Calculated properties

Calculations on orthorhombic InS with DFT-PBEsol (remark: without LO-TO splitting) yield a highest zone-center phonon frequency of 319 cm-1. As measured, InS (Pnnm) has a highest zone-centre phonon of 317.6 cm⁻¹ (single crystal, 300 K, Raman scattering).
Calculations on Ba3SrHf4O12 (Amm2, no. 38) with DFT-r2SCAN (remark: without LO-TO splitting) yield a highest zone-center phonon frequency of 820 cm-1.